1. orthorhombic CoCuO4 (100) (Cmmm, No. 65), film thickness 9.1 Å: DFT (PBEsol) E_surf 0.96 J m⁻²
2. BaH2 (Pnma), Y substituting for Ba, 1 in 8: HSE06 hybrid DFT calculated max. energy gap near EF 2.882 eV, calculated gap between the highest occupied and lowest unoccupied levels 0.291 eV, largest local magnetic moment (spin contribution) 0.040 Bohr magnetons
3. tetragonal ordered Hg0.2Mg0.8Te (100) (I-4, No. 82), film thickness 20.4 Å: r2SCAN meta-GGA E_surf 0.53 J m⁻²
4. monoclinic ordered Hf0.25Ti0.75O2 (P2/m, No. 10), N(O) defect (site 1 of 4), 12.5% N-doped: DFT (PBEsol) total magnetic moment per cell 1 Bohr magnetons, largest local magnetic moment (spin contribution) 0.484 Bohr magnetons
5. Si (R-3m), neutral Cu interstitial, under +1% of biaxial strain in the (111) plane, 32-atom cell: MS2 calculated max. energy gap near EF 0.467 eV, calculated gap between the highest occupied and lowest unoccupied levels 0.000 eV; vs experiment: undoped Si (phase not stated): band gap 1.12 eV (indirect, intrinsic)
6. Ga2Al3Sb5 (C2), (100) surface, 19.4 Å film: HSE06@PBE ionisation energy 4.83 eV
7. wurtzite cadmium selenide (10-10) (P6_3mc, No. 186), film thickness 11.2 Å: HSE06@PBE calculated minimum vertical band gap 1.948 eV; vs experiment: bulk CdSe (P63mc): band gap 1.8 eV (0 K)
8. tetragonal MnFePdNi (P4mm, No. 99): DFT (PBEsol) net spin moment 1.84 μB/atom
9. rhombohedral BiSbSe2Te (R3m, No. 160), 2D form, 2L: DFT-LDA conduction band minimum below the vacuum level 5.06 eV
10. antimony telluride, 2D form: HSE06 hybrid DFT ionisation energy 5.41 eV
11. orthorhombic In3PAsSb (Imm2, No. 44): DFT (PBEsol) lattice constant a 4.363 Å, lattice parameter b 4.364 Å, c 18.45 Å, mass per unit volume 5.409 g/cm³, avg. NN distance rNN 2.640 Å, shortest interatomic distance 2.589 Å
12. Cd3S2Se (P3m1), (11-20) surface, 8.5 Å film: DFT (PBE) ionisation energy 5.91 eV
13. Hg4ZnTe5 (Cm), As substituting for Te (site 5 of 5), 1 in 15: PW91 calculated gap between the highest occupied and lowest unoccupied levels 0.000 eV
14. hcp sodium (0001), film thickness 12.4 Å: r²SCAN+D3(BJ) average DOS within approximately ±0.2 eV of the Fermi level 0.478 states/eV per atom
15. orthorhombic PtPdSi2 (010) (Pmc2_1, No. 26), film thickness 12.1 Å: DFT (PBE) avg. NN distance rNN 2.417 Å, slab thickness between the outermost nuclei 10.93 Å, shortest interatomic distance 2.380 Å
16. huebnerite manganese tungstate: DFT (PBEsol) V/N 11.2 Å³/atom; vs experiment: volume 11.50 Å³/atom (diffraction)